intermetallic FeGa2Al [P-421m, No. 113] | r2SCAN meta-GGA | bulk modulus 119 GPa
SrB2C8 [Pnna, No. 52] | HSE06 hybrid DFT | calculated band gap 0.55 eV
SbTe [Fm-3m, No. 225], (211) face | r2SCAN+rVV10 | surface energy 0.25 J/m2
YBeTaO5 (yttrium beryllium tantalum oxide) [C2/c, No. 15] | r2SCANh | net magnetic moment 0.00 μB/atom
Ga8Ge2As8H9Cl8F [P3m1, No. 156] | HSE06 hybrid DFT | calculated least direct gap 1.57 eV | calculated band gap with spin-orbit coupling 1.46 eV
Fe9Al3S16 [P-4m2], double counting: fixed, bands: r2scan, kelvin: 600, wavelength: 5000 | r2SCAN+DMFT at 600 K with no U on the anions and a fixed double counting | paramagnet's gap in DMFT's optics 0.0 eV | reflectance at 5000 nm by DMFT 68 % | absorption coefficient at 5000 nm by DMFT 13.1 per μm | weight of the conductivity under 0.5 eV by DMFT, as a share of the bands' 84 % | solar absorptance of a flat surface by DMFT 65 % | daylight transmittance of a metal's 10 nm film by DMFT 48 %
MnB4 (manganese boride) [P21/c, No. 14] | DFT-LDA | shear modulus 259 GPa | Young's modulus 605 GPa
ZnIn3S4 (zinc indium sulfide) [R-3m, No. 166] | r2SCAN meta-GGA | density 4.18 g/cm³ | energy above competing phases 75 meV/atom | cohesive energy 3.26 eV/atom
intermetallic MgNiAl2 [Cmcm, No. 63] | r2SCAN meta-GGA | volume 15.6 Å³/atom
YBeC5 (yttrium beryllium carbide) [Amm2, No. 38], (102) face | r2SCAN meta-GGA | surface energy 1.39 J/m2
MgAl2Si3O10 [P-1, No. 2] | r2SCAN meta-GGA | formation energy -3.04 eV/atom
delafossite CuRhO2 [R-3m] | r2SCANh | volume 11.6 Å³/atom; vs measured: volume 11.71 Å³/atom (diffraction)
Mg3AlN3 (magnesium aluminum nitride) [R3m, No. 160] | r2SCAN meta-GGA | net magnetic moment 0.00 μB/atom
Y2ON [I41/amd, No. 141] | r2SCAN meta-GGA | shear modulus 115 GPa | Young's modulus 281 GPa
CuAlTe2 [I-42d] | r2SCAN meta-GGA | change of the mean refractive index with pressure -3.34 10⁻³ per GPa | largest stress-optic coefficient 41.67 per TPa | largest acousto-optic figure of merit for longitudinal sound 22.79 10⁻¹⁵ s³/kg | largest Brillouin figure n⁷p²/ρv 138.8 10⁻⁹ m² s/kg
CaTaN2 [R-3m] | r2SCAN meta-GGA | logarithmic mean energy of the phonons that couple in r2SCAN 18.0 meV | London penetration depth without defects in r2SCAN 55 nm | coherence length without defects in r2SCAN 22 nm | spread of the superconducting gap over the Fermi surface in r2SCAN 26 % | product of λ and the phonons' mean square energy in r2SCAN 1296 meV²
GaOCl [Pca21, No. 29] | HSE06+D3 | formation energy -1.70 eV/atom
BePO2N [Cc] | G0W0@r2SCAN | calculated least direct gap by G0W0 with spin-orbit coupling 9.46 eV | calculated excess of the least direct gap over the band gap by G0W0 with spin-orbit coupling 0.22 eV
BeCd2ZnAs8 [C222], (113) surface | r2SCAN+rVV10 (remark: may be polar) | surface energy 0.72 J/m2
intermetallic Ni2Cu5Al [P4/mmm, No. 123], spin-orbit: if heavy | r2SCAN meta-GGA | resistivity at 300 K of a square wire 8 nm wide in r2SCAN, with any correction for spin-orbit coupling 15.4 μΩ cm
Cs3NiO2(O2) [P-1, No. 2] | r2SCAN+U | bulk modulus 29 GPa
Pt2Ga3 [P-3m1] | r2SCAN meta-GGA | volume 16.4 Å³/atom; vs measured: volume 15.95 Å³/atom (diffraction)
Ga3SiAs3 [R3], no spin | r2SCAN meta-GGA | formation energy -0.35 eV/atom
AlSiSe [R-3m, No. 166] | r2SCAN+rVV10 | formation energy -0.57 eV/atom